Calculated properties

| formula | symmetry | case | theory | remark | result | measured |
|---|---|---|---|---|---|---|
| ordered TiCl₁.₅Br₁.₅ | - | atomically thin sheet, +1% in-plane biaxial strain | PBEsol | - | largest spin moment on one atom 0.733 μB; energy relative to the unstrained cell 0.273 meV/atom; mean in-plane stress, positive in tension 0.376 N/m | - |
| orthorhombic CrCl₂ (chromium chloride) | Pnn2 | - | PBE | - | largest spin moment on one atom 3.578 μB | CrCl2 (distorted rutile, Pnnm): ordered moment = 3.86 μB (for Cr) |
| AuVOSe | Pmm2 | - | HSEsol | - | largest spin moment on one atom 1.739 μB | - |
| monoclinic NiZn₂O₃ (nickel zinc oxide) | Cm | - | PBE | not the ground state | largest spin moment on one atom 1.294 μB | - |
| orthorhombic Fe₂VSi₂ (iron vanadium silicide) | Pbcm | - | PBE | - | largest spin moment on one atom 1.480 μB | - |
| trigonal CoPO₄ | P3₁21 | - | HSE03 | - | largest spin moment on one atom 3.008 μB | CoPO4 (Pnma): ordered moment = 3.1 μB (for Co, neutron powder diffraction) |
| hexagonal MnTe (manganese telluride) | P6₃/mmc | +1% uniaxial strain parallel to [112̄0] | HSEsol | not the ground state | largest spin moment on one atom 4.268 μB | MnTe (P63/mmc): ordered moment = 4.62 μB (for Mn, at 2 K, by neutron diffraction, on a single crystal) |
| monoclinic Na₄Tl₂Cr₂O₇ (sodium thallium chromium oxide) | P2/c | - | PBE+U | - | largest spin moment on one atom 1.990 μB | - |